Computed values

Within r2SCAN+rVV10, CrVO₄H₂ [C2/m] (temperature: 300) (remark: without scattering by spins) is found to have a κ_L along the highest-κ direction at 300 K (r2SCAN, BTE) of 67.41 W m-1 K-1, a Tr(κ_L)/3 of the isotopically pure material at 300 K (BTE, r2SCAN functional) of 53.06 W m-1 K-1, a phononic thermal conductivity κ_ph parallel to the crystallographic a axis at 300 K from the BTE at the r2SCAN level of 27.04 W m-1 K-1, a phonon thermal conductivity along b at 300 K from r²SCAN Boltzmann transport calculations of 67.41 W m-1 K-1 and a c-axis lattice thermal conductivity at 300 K from the Boltzmann transport equation with r2SCAN of 64.19 W m-1 K-1.

Within r2SCAN, TlAsS₂ [P-1] is found to have a calculated band gap of 1.4 eV. In the lab, TlAsS2 (lorandite, P21/c) shows a band gap of 2.25 eV (single crystal, polarized optical spectroscopy).

GaZnAuLi₃As₃ [C222₁] was studied in r2SCAN, where its ρ_calc equals 6.01 g/cm3, its energy relative to competing phases equals 48 meV per atom and its E_coh equals 2.89 eV atom⁻¹.

HfTe [P-6m2] was studied in r2SCAN+rVV10 (remark: only rough, in a semimetal), where its E_p,mid/E_p,max of the three principal plasma energies equals 0.84.